ordered NaCl$_{0.8}$Br$_{0.2}$ (space group No. 139) | PBEsol0 | calculated smallest direct gap: 6.647 eV
ordered Ta$_{0.5}$Nb$_{0.5}$C (space group No. 187) | DFT-PBE | density of states within about 0.2 eV of the Fermi level: 0.435 states/eV per atom | mean Fermi velocity: 6.148 10⁵ m/s
Y$_2$SiWO$_8$ (space group No. 82) | DFT-PBEsol | volume: 11 Å³/atom
Al$_5$NP$_4$ (space group No. 44), uniaxially strained by +1.6% along [010] | SCAN | calculated band gap: 0.9 eV
413 MAX phase Ti$_4$AlN$_3$ | DFT-PBEsol | lattice constant a: 2.964 Å | lattice constant c: 23.24 Å | density: 4.891 g/cm³ | mean distance to the nearest neighbour: 2.164 Å | shortest distance from Ti to its first shell of neighbours: 2.049 Å | longest distance from Ti to its first shell of neighbours: 2.118 Å [experiment: a = 2.988 Å (hexagonal), density 4.76 g/cm³ (theoretical density from lattice parameters)]
AgCuPdSn (space group No. 160), P = 12 GPa | PET-OMAD-S (machine-learned potential) | volume: 15 Å³/atom
Ba$_2$ZrSi$_2$O$_8$ (space group No. 100), (001) plane strained biaxially by +3% | PET-MAD-S 1.6 (machine-learned potential) | volume: 16 Å³/atom
Pb$_3$S$_2$Se (space group No. 71) | DFT-PBEsol | formation energy: -0.5 eV/atom
1:2 ordered perovskite Ba$_3$MgNb$_2$O$_9$, -3.6% uniaxial deformation along [0001], cell otherwise fixed | DFT-r2SCAN | electron effective mass: 0.74 m_e
rhombohedral BiFeO$_3$, P = 5 GPa | DFT-PBEsol | volume: 12 Å³/atom [experiment: BiFeO3 (R3c) at ambient pressure: volume 12.46 Å³/atom (298 K, diffraction)]
CoNiPAs (space group No. 25), P = 8 GPa | DFT-r2SCAN | volume: 12 Å³/atom
Sn$_2$GeSiO$_8$ (space group No. 65) | rigid-ion Morse (force field) | lowest optical phonon at the zone centre (negative if imaginary): 54.39 cm⁻¹
NbW$_3$ (space group No. 221), constrained to the NbZn$_3$ lattice | DFT-r2SCAN | density of states within about 0.2 eV of the Fermi level: 1.192 states/eV per atom | mean Fermi velocity: 4.146 10⁵ m/s
Pt$_2$Ag$_2$AlAs (space group No. 99) | DFT-PBEsol | formation energy: -0.2 eV/atom
Cs$_2$SiF$_6$ (space group No. 225), P = 5 GPa | DFT-PBEsol | lattice constant a: 8.371 Å | density: 4.619 g/cm³ | mean distance to the nearest neighbour: 1.995 Å | shortest distance from Cs to its first shell of neighbours: 2.984 Å | longest distance from Cs to its first shell of neighbours: 2.984 Å | change in volume: -14.94 % [experiment: Cs2SiF6 (Fm-3m) at ambient pressure: a = 8.89 Å]
LiNiO2 (space group Fddd) | DFT (LDA) | magnetic moment: 0.0 μB/atom
AlGaO$_3$ (space group No. 148) | DFT-PBE | calculated band gap: 3.7 eV [experiment: AlGaO3 (alloy, R-3c): band gap 6.45 eV (film, XPS energy-loss onset)]
HfTeSe (space group P-3m1) | PBE+D3(BJ) | density of states within about 0.4 eV of the Fermi level: 0.236 states/eV per atom
NdCoAuSi$_3$ (space group No. 187) | DFT-PBE (remark: not the ground state) | density of states within about 0.2 eV of the Fermi level: 1.119 states/eV per atom | spin polarisation near the Fermi level: 49.20 % | largest spin moment on one atom: 3.089 μB
Hf$_4$Nb (space group No. 164), P = 1 GPa | DFT-PBE | density of states within about 0.2 eV of the Fermi level: 0.864 states/eV per atom
H$_2$NiO$_2$ (space group No. 164) | rVV10 | shear modulus (Hill average): 40.31 GPa | Young's modulus (Hill average): 100.8 GPa | elastic constant C11: 170.0 GPa | elastic constant C12: 69.85 GPa | elastic constant C13: 30.60 GPa | elastic constant C33: 73.10 GPa
SnGePb6 (space group P-42m) | DFT-r2SCAN | density of states within about 0.2 eV of the Fermi level: 0.219 states/eV per atom
SbB3N4 (space group Pmm2) | DFT (LDA) | density of states within about 0.2 eV of the Fermi level: 0.204 states/eV per atom
ordered PdGe$_{0.25}$Si$_{0.75}$ (space group No. 6) | DFT-r2SCAN | density of states within about 0.2 eV of the Fermi level: 0.239 states/eV per atom